| Crystal | Symmetry | System | Functional | Remark | Result | observed |
|---|---|---|---|---|---|---|
| GaZnCo2Ir2Ti2 | P-4m2 | - | GGA-PBEsol | - | formation energy -0.6 eV/atom | - |
| C16H10CdN4O2 | P-1 | - | DFT-LDA | doubtful: it includes the strain energy of another functional's geometry | formation energy -0.2 eV/atom | - |
| CH3N3O2Se | P-1 | - | HSE06+D3 | - | calculated smallest direct gap 5.206 eV | - |
| Pt4TaS7Se3 | P3m1 | strained +2.25% in shear between [1-100] and [0001] | HSE06+D3(BJ) | - | density of states within about 0.4 eV of the Fermi level 0.118 states/eV per atom | - |
| ZnPd5Zr | P4/mmm | - | DFT-LDA | doubtful: it includes the strain energy of another functional's geometry | formation energy -0.6 eV/atom | - |
| RuPdNi2B2 | Fmm2 | -2.4% biaxial strain in the (010) plane | r²SCAN | doubtful: the average over energy may be far from the value at the Fermi level itself, and can even change the other way | density of states within about 0.2 eV of the Fermi level 0.413 states/eV per atom | - |
| Sn2CaSe3 | Immm | - | r²SCAN | - | hole mass (harmonic mean over directions) 0.143 m_e | - |
| GaRhLi2 | F-43m | (001) plane strained biaxially by -2.4% | N12 | - | lowest optical phonon at the zone centre (negative if imaginary) 200.1 cm⁻¹ | - |
| Cu4TaMg | F-43m | (001) plane strained biaxially by +1.5% | HSE | - | density of states within about 0.2 eV of the Fermi level 0.459 states/eV per atom | - |
| Li2CdSTe | P3m1 | - | HSE | - | volume 22 Å³/atom | - |
| C16H2Br2F10N4 | P-1 | at a pressure of 2 GPa | r2SCAN+D3(BJ) | doubtful | mean electron effective mass 4.87 m_e | - |
| VLiPO5 | C2/m | - | r²SCAN | - | formation energy -2.5 eV/atom | - |
| AlGaTe3 | Pmm2 | - | HSE03 | - | calculated smallest direct gap 1.052 eV | - |
| Hf2Ge | I4/mcm | +1.6% biaxial strain in the (110) plane | GGA-PBEsol | - | calculated band gap 0.0 eV | unstrained Hf2Ge (I4/mcm): band gap 0 eV (metallic, no gap) |
| SnHgF6 | R-3 | - | GAM | - | calculated band gap 3.0 eV | - |
| RuMoNb2 | Fm-3m | - | SOGGA11 | doubtful | mean Fermi velocity 3.461 10⁵ m/s | - |